Computed values

r2SCAN+rVV10 gives cubic Th<sub>3</sub>As<sub>4</sub> (I-43d) a compression modulus of 105 GPa.
r2SCAN+rVV10 predicts that monoclinic ZnVO<sub>3</sub>F (C2/m) has a compression modulus of 69 GPa.
r2SCAN gives rhombohedral KZr<sub>3</sub>N<sub>4</sub> (R-3m) a compression modulus of 156 GPa.
r2SCAN gives monoclinic YCuMg<sub>3</sub>S<sub>5</sub> (C2/m) a compression modulus of 77 GPa.
r2SCAN+rVV10 gives orthorhombic zinc selenate (Pnma) a compression modulus of 73 GPa.
r2SCAN predicts that monoclinic K<sub>4</sub>Ba<sub>10</sub>CuNb<sub>15</sub>O<sub>50</sub> (P2/m) has a compression modulus of 86 GPa.
r2SCAN predicts that trigonal Zr<sub>3</sub>Ta<sub>2</sub>C<sub>2</sub>N<sub>2</sub> (P-3m1) has a compression modulus of 255 GPa.
r2SCAN+rVV10 gives orthorhombic In<sub>2</sub>GeS<sub>4</sub> (Imma) a compression modulus of 70 GPa.
r2SCAN predicts that tetragonal CuAl<sub>3</sub> (P4/mmm) has a compression modulus of 107 GPa.
r2SCAN gives orthorhombic Sc<sub>2</sub>ZrGe<sub>3</sub> (Cmcm) a compression modulus of 108 GPa.
r2SCAN+rVV10 gives orthorhombic CdIn<sub>2</sub>GeP<sub>4</sub> (Pmn2<sub>1</sub>) a compression modulus of 73 GPa.
r2SCAN predicts that Sr3Mg2RuO3 (P4/nmm) has a compression modulus of 92 GPa.
PBEsol predicts that triclinic calcium nitride (P-1) has a compression modulus of 54 GPa.
PBEsol predicts that Zr3InC2Sb (R3m) has a compression modulus of 130 GPa.
r2SCAN+rVV10 predicts that cubic CoRhAl<sub>2</sub> (Fm-3m) has a compression modulus of 191 GPa.
r2SCAN predicts that tetragonal LiAlSnTa<sub>2</sub>WO<sub>12</sub> (P-42<sub>1</sub>m) has a compression modulus of 156 GPa.
r2SCAN gives monoclinic MnCo<sub>5</sub>Pt<sub>4</sub> (C2/m) a compression modulus of 205 GPa.
r2SCAN+U+rVV10 predicts that CoO2 (R-3m) has a compression modulus of 81 GPa.
r2SCAN predicts that titanium dioxide(B) has a compression modulus of 199 GPa. Measurements on TiO2 (rutile, P42/mnm) find a bulk modulus of 215 GPa.
r2SCAN gives orthorhombic MgCoGa<sub>2</sub> (Pnma) a compression modulus of 107 GPa.
r2SCAN+rVV10 gives orthorhombic LiAl<sub>6</sub>Sb<sub>6</sub>I (Pmn2<sub>1</sub>) a compression modulus of 45 GPa.
PBEsol predicts that monoclinic SbS (C2/c) has a compression modulus of 13 GPa.
r2SCAN gives trigonal Co<sub>3</sub>Ni<sub>4</sub>ZnGa<sub>4</sub> (P3m1) a compression modulus of 175 GPa.
r2SCAN gives monoclinic Ca<sub>2</sub>MgMoO<sub>6</sub> (P2<sub>1</sub>/c) a compression modulus of 149 GPa.
r2SCAN predicts that hexagonal HfTiPd<sub>6</sub> (P6<sub>3</sub>/mmc) has a compression modulus of 196 GPa.
r2SCAN predicts that monoclinic silver nickelate (C2/m) has a compression modulus of 96 GPa.
r2SCAN predicts that orthorhombic LiHf<sub>2</sub>N<sub>3</sub> (Immm) has a compression modulus of 200 GPa.
r2SCAN+rVV10 predicts that orthorhombic Cs<sub>2</sub>HfO<sub>3</sub> (Cmcm) has a compression modulus of 35 GPa.
r2SCAN+U predicts that trigonal Ni<sub>6</sub>Sc<sub>2</sub>O<sub>9</sub> (P-31m) has a compression modulus of 178 GPa.
r2SCAN gives CoNiGe (P63/mmc) a compression modulus of 181 GPa.
r2SCAN gives monoclinic lanthanum cobaltite (P2<sub>1</sub>/m) a compression modulus of 157 GPa. When LaCoO3 (R-3c) is measured, the bulk modulus is 150 GPa (high-pressure synchrotron X-ray powder diffraction).
r2SCAN gives hexagonal Mg<sub>3</sub>Pt<sub>5</sub>Be (P-62m) a compression modulus of 156 GPa.